Computed values

compound & space group & system & method & remark & result & measured \\
\hline
La5Si3 & P63/mcm & on the lattice of La5Ge3 & GGA-PBE & - & density of states within about 0.4 eV of the Fermi level 1.056 states/eV per atom & - \\
MgAl$_{2}$S$_{4}$ & #227 & - & MACE-MPA-0 (machine-learned potential) & - & volume 19.1 Å³ per atom & MgAl2S4 (Pnma): volume = 19.10 Å³/atom (diffraction) \\
Sc5Al2N7 & R-3m & +4.5% uniaxial strain along [11-20], other dimensions held & GGA-PBE & - & mean distance to the nearest neighbour 2.179 Å; shortest distance from Al to its first shell of neighbours 2.100 Å; longest distance from Al to its first shell of neighbours 2.198 Å & - \\
VSnTe$_{4}$ & #156 & ferromagnetically ordered & LDA & doubtful: it includes the strain energy of another functional's geometry & energy of formation -0.13 eV per atom & - \\
Sc8AlInN10 & R-3m & - & HSE06 & - & calculated band gap 1.18 eV & - \\
ordered Hf$_{0.25}$Ti$_{0.75}$Si & #6 & biaxially strained by -3% in the (001) plane & PET-MAD-S 1.6 (machine-learned potential) & - & energy relative to the unstrained cell 25.80 meV/atom; mean in-plane stress, positive in tension -9.341 GPa & - \\
HfSi2O6 & C222 & - & PET-OMAD-S (machine-learned potential) & - & volume 16.9 Å³ per atom & - \\
Mg$_{3}$Zn$_{2}$Cd$_{3}$S$_{8}$ & #6 & - & PET-OMat-S (machine-learned potential) & - & volume 23.4 Å³ per atom & - \\